InFeO$_3$ (indium iron oxide) (R$\bar{3}$, no. 148) | WC (remark: doubtful: it includes the strain energy of another functional's geometry) | formation energy: -1.35 eV/atom
HfTi$_5$C$_3$N$_3$ (Cm, no. 8) | GGA-PBEsol | formation energy: -1.45 eV/atom
intermetallic TiCoAl$_2$ (P4/mmm, no. 123) | GGA-PBE | formation energy: -0.49 eV/atom
PrYO$_2$F$_2$ (R3m, no. 160) | SevenNet-0 (machine-learned potential) | formation energy: -3.80 eV/atom
PrFe$_2$GaSb (praseodymium iron gallium antimonide) (I4mm, no. 107) | DFT-LDA (remark: doubtful) | formation energy: -0.36 eV/atom
CrTiNbN3 (P-3m1), P-3m1 order with 33% unlike pairs | MS2 (remark: doubtful: it includes the strain energy of another functional's geometry) | formation energy: -1.15 eV/atom
ordered SnPtS$_{3.5}$Se$_{0.5}$ (P3m1, no. 156) | DFT-LDA (remark: doubtful: it includes the strain energy of another functional's geometry) | formation energy: -0.48 eV/atom
ordered Mg$_2$Zr$_{0.5}$Ti$_{0.5}$O$_4$ (C2/m, no. 12) | GGA-PBEsol | formation energy: -3.01 eV/atom
C$_3$Si (P3m1, no. 156) | PET-OMat-S (machine-learned potential) | formation energy: 0.44 eV/atom
ordered CdS$_{0.5}$Se$_{0.5}$ (Cm, no. 8) | GGA-PBE | formation energy: -0.62 eV/atom
AlN (aluminum nitride) | GGA-PBE | formation energy: -1.56 eV/atom [expt.: formation enthalpy -318.6 kJ/mol (hexagonal)]
Mn$_{21}$C$_6$As$_2$ (Fm$\bar{3}$m, no. 225) | GGA-PBE | formation energy: -0.06 eV/atom
ordered Cd$_{0.5}$Zn$_{0.5}$O (Cm, no. 8), P1 configuration, 54% heteroatomic pairs | GGA-PBEsol | formation energy: -1.22 eV/atom
HfSSe (P3m1) | rev-vdW-DF2 | formation energy: -1.57 eV/atom
Pb2SbTaO6 (Amm2) | GGA-PBE (remark: doubtful: it includes the strain energy of another functional's geometry) | formation energy: -1.64 eV/atom
Nb2AgCu3 (P3m1) | SevenNet-0 (machine-learned potential) | formation energy: 0.22 eV/atom
α-Ga$_4$GeO$_8$ | r²SCAN | formation energy: -2.05 eV/atom
Pb$_4$C$_3$Ge (Amm2, no. 38) | MS2 (remark: doubtful: it includes the strain energy of another functional's geometry) | formation energy: 1.31 eV/atom
Ti$_2$CuZnSi$_4$ (titanium copper zinc silicide) (P$\bar{4}$m2, no. 115) | PET-OMAD-S (machine-learned potential) | formation energy: -0.50 eV/atom
wurtzite MgO | r²SCAN | formation energy: -2.86 eV/atom [expt.: MgO (periclase, Fm-3m): formation enthalpy -601.5 kJ/mol, or -3.117 eV/atom (298 K, assessed for consistency with phase equilibria)]
ordered Sc$_{0.8}$In$_{0.2}$N (I4/mmm, no. 139) | r²SCAN | formation energy: -1.72 eV/atom
tetragonal TaNi$_3$ | GGA-PBE | formation energy: -0.37 eV/atom
CoS2O5 (C2/c) | PBE+U | formation energy: -1.50 eV/atom
ordered Mg$_{0.6}$Zn$_{0.4}$S (I4/mmm, no. 139) | DFT-LDA | formation energy: -1.17 eV/atom
Cs2AgSbBr6 (P4/mmm) | GGA-PBEsol | formation energy: -1.18 eV/atom
Tm$_3$CoGa$_8$Ge$_2$ (thulium cobalt gallium germanide) (Pmmm, no. 47) | GGA-PBE | formation energy: -0.39 eV/atom
VPtS4 (P2/m) | DFT-LDA (remark: doubtful: it includes the strain energy of another functional's geometry) | formation energy: -0.66 eV/atom
CdNiTe$_2$ (cadmium nickel telluride) (R$\bar{3}$m, no. 166) | GGA-PBEsol | formation energy: -0.16 eV/atom
SnMnBO$_4$ (Pnma, no. 62) | PBE+U | formation energy: -2.22 eV/atom
L12 YPt$_3$ (Pm$\bar{3}$m, no. 221) | AM05 | formation energy: -0.97 eV/atom [expt.: formation enthalpy -348 kJ/mol (give or take 0.021, by direct synthesis calorimetry)]
ZrTaC$_2$ (zirconium tantalum carbide) (P4/mmm, no. 123) | SevenNet-0 (machine-learned potential) | formation energy: -0.76 eV/atom
B4 Fe3 Nd1 (Pm) | MACE-MPA-0 (machine-learned potential) | formation energy: -0.22 eV/atom